DFT results

At the PBE+D3(BJ) level, cadmium tin oxide (CdSn3O4) [P4mm] shows an average volume per atom of 16.9 Å3/atom.
At the PET-OMAD-S (machine-learned potential) level, FeSi-type RuSi [P213] shows a longitudinal sound speed in the polycrystalline material of 6.242 km s⁻¹, a S-wave velocity of the polycrystalline material of 3.301 km s⁻¹ and a Debye temperature from elastic constants of 468.7 K.
At the DFT (PBE) level, ferrous chloride [P4_2/mnm] (-2.4% biaxial strain in the (001) plane, other dimensions held) (remark: not the ground state; doubtful) shows a D(E) averaged from about 0.2 eV below to about 0.2 eV above EF of 1.135 states/eV per atom and a strain energy of 6.449 meV per atom.
Experimentally, unstrained LiF2H (R-3m) has a refractive index of 1.319 (at 589 nm, middle principal value). According to DFT (PBE), LiF2H [R-3m] (-1% biaxial strain in the (0001) plane) has a lowest optical phonon frequency at Γ (imaginary shown as negative) of 154.5 cm^-1, a mean high-frequency relative permittivity of 1.912, a directionally averaged long-wavelength refractive index of 1.383 and a birefringence (ne − no) of 0.103.
At the DFT-LDA level, ScAg2 intermetallic [I4/mmm] (on the lattice of ScCu2) shows a D(E) averaged from about 0.2 eV below to about 0.2 eV above EF of 0.329 states/eV per atom and an average Fermi velocity of 5.620 10⁵ m/s.
When CsCdCl3 (P63/mmc) is measured, the optical gap is 4.75 eV (optical absorption). At the HSE06 hybrid DFT level, cubic cesium cadmium chloride [Pm-3m] shows a theoretical direct gap Eg,dir of 3.151 eV.
According to DFT-LDA, platinum indium phosphide (Pt2InP) [Pmn2_1] (-1% uniaxial strain along [001]) has a D(E) averaged from about 0.2 eV below to about 0.2 eV above EF of 0.316 states/eV per atom.
According to DFT (PBEsol), CuAu-ordered Ga2AsSb [P-4m2] (+2% biaxial strain in the (001) plane) has a strain energy of 5.471 meV per atom and a ⟨σ∥⟩ (tension positive) of 1.728 GPa.
At the Stillinger-Weber (force field) level, Cd2Hg2S3Se [P3m1] shows an average volume per atom of 25.7 Å3/atom.
According to DFT (PBEsol), strontium magnesium chromium oxide (Sr4MgCr3O10) [I-4m2] has a magnetic moment per atom of 0.44 μB/atom.
At the DFT (PBEsol) level, B2 SiCo shows a D(E) averaged from about 0.2 eV below to about 0.2 eV above EF of 0.803 states/eV per atom, an average Fermi velocity of 2.580 10⁵ m/s, a spin polarization near the Fermi level of -58.01 % and a maximum site-projected spin moment of 0.614 μB.
According to DFT (PBEsol), a sheet of Bi2Te2Se has a theoretical direct gap Eg,dir of 1.192 eV.
At the DFT (PBE) level, molybdenum tungsten nitride (MoWN2) [P-3m1] (-3.6% uniaxial strain along [0001], other dimensions held) shows a mean distance to the closest neighbouring atom of 2.152 angstrom, a minimum distance from W to its nearest neighbors of 2.150 angstrom and a longest W–neighbour distance in the first coordination sphere of 2.150 angstrom.
According to DFT (PBE), lithium scandium bismuth sulfide (Li2ScBiS4) [C2/m] has an average volume per atom of 20.1 Å3/atom.
Experimentally, AlN (P63mc) has a C12 of 149 GPa and a C13 of 99 GPa. At the DFT-LDA level, 2H-aluminum nitride (remark: doubtful) shows an elastic stiffness c12 of 144.4 GPa and an elastic stiffness c13 of 112.7 GPa.
At the rev-vdW-DF2 level, tungsten molybdenum telluride (WMoTe4) [P-6m2] shows an isotropic shear modulus μ (Hill approximation) of 32.11 GPa, an E_VRH of 76.11 GPa, an elastic stiffness c11 of 129.8 GPa, an elastic stiffness c12 of 28.43 GPa and an elastic stiffness c13 of 11.88 GPa.
According to RPBE, tantalum vanadium oxide (TaVO5) [I4mm] has a theoretical direct gap Eg,dir of 0.213 eV.
As measured, unstrained Nb3Au (Pm-3n) has a volume of 17.66 Å³/atom (diffraction). At the PET-OMAD-S (machine-learned potential) level, Nb3Au intermetallic [Pm-3n] (+3% uniaxial strain along [110]) shows an average volume per atom of 17.4 Å3/atom.
According to PBE+D3(BJ), TiTaSnSe6 [P3m1] (at 4 GPa) has a lattice parameter along the a axis of 3.537 angstrom, a lattice constant c of 17.26 angstrom, a volumetric mass density of 7.295 g/cm^3 and a mean distance to the closest neighbouring atom of 2.595 angstrom.
According to PET-MAD-S 1.6 (machine-learned potential), tin silicide (SnSi2) [Imm2] (on the lattice of GeSi2) has a lowest optical phonon frequency at Γ (imaginary shown as negative) of 49.93 cm^-1.
At the PBE+D4 level, CuPO2H2 [C2/m] shows a theoretical E_gap of 1.02 eV.
According to r2SCAN+rVV10, magnesium chromium telluride (MgCr2Te4) [Fd-3m] (at 5 GPa) has an average volume per atom of 25.7 Å3/atom.
At the DFT (PBEsol) level, Ge3Si2C [P3m1] (+2% biaxial strain in the (11-20) plane, other dimensions held) shows a D(E) averaged from about 0.2 eV below to about 0.2 eV above EF of 0.089 states/eV per atom, a strain energy of 9.807 meV per atom and a ⟨σ∥⟩ (tension positive) of 4.291 GPa.
At the DFT-LDA level, Ga3PAsSb [P3m1] (remark: without LO-TO splitting) shows an ω_max(Γ) of 346 cm^-1.